- Rb₉ScRh₈Sn₁₂O₄₂ (P-1): HSE calculated energy band gap 3.24 eV
- In2O3 (R-3m): DD-r²SCANH with spin-orbit coupling calculated energy band gap 3.24 eV [lab value: In2O3 (cubic bixbyite, Ia-3): optical gap 3.75 eV]
- Zr₂As₂O₉ (Cmcm): DD-r²SCANH with spin-orbit coupling calculated energy band gap 5.80 eV
- double perovskite Cs₂LiLuCl₆: HSE calculated energy band gap 6.76 eV
- Cd₁₅AlGe₁₅BiAs₃₂ (P1): HSEsol calculated energy band gap 0.00 eV
- BiAsS₄ (P4/n): HSE06+D3 calculated energy band gap 1.92 eV
- Ba₄SrH₄(CN₂)₃ (P4/mbm): HSE calculated energy band gap 3.30 eV
- SrRh₃O₆ (P2₁/m): GGA-PBEsol calculated energy band gap 0.00 eV
- OsSiS (Pmn21): HSE calculated energy band gap 1.43 eV
- Na₂LiBa₄AgTe₄F₄ (P-4m2): HSE calculated energy band gap 3.04 eV
- YBiO₄ (P2/c): G0W0 with spin-orbit coupling calculated energy band gap 2.29 eV
- ordered Ba₀.₂₅Sr₀.₇₅Te₀.₅Se₀.₅ (R-3m): HSE calculated energy band gap 2.52 eV
- C₃S₂ (Cmce): HSE calculated energy band gap 2.43 eV
- Na₂₃AgSi₁₂O₃₆ (P1): HSE calculated energy band gap 4.78 eV
- Pb₃Cd₂S₃F₄ (C2): G0W0 with spin-orbit coupling calculated energy band gap 3.35 eV
- Cs₁₁La₁₃N₂Se₃S₂₀ (P1): HSE calculated energy band gap 2.09 eV
- CaLuScZrS₆ (C2): r²SCAN calculated energy band gap 1.76 eV
- Ba3SiO (R-3c): HSE calculated energy band gap 0.40 eV [lab value: Ba3SiO (orthorhombic inverse perovskite, Pnma): band gap 0.62 eV (ceramic, 300 K, diffuse reflectance)]
- TeO₃ (Pnma): HSE calculated energy band gap 3.01 eV [lab value: TeO3 (VF3-type rhombohedral (phase I, beta-TeO3), R-3c): band gap 3.25 eV (powder)]
- NaLiSiB₃ (P-3m1): r²SCAN calculated energy band gap 1.69 eV
- LiMgGaP2 (Fdd2): HSE06 with spin-orbit coupling calculated energy band gap 2.05 eV
- BiTa₇V₇ReO₄₀ (Cm): r²SCANh calculated energy band gap 3.36 eV
- Na₂PdBr₂Cl₂ (Cmce): G0W0 with spin-orbit coupling calculated energy band gap 2.08 eV
- CuMn₁₅Se₁₅I (Cm): HSE calculated energy band gap 2.60 eV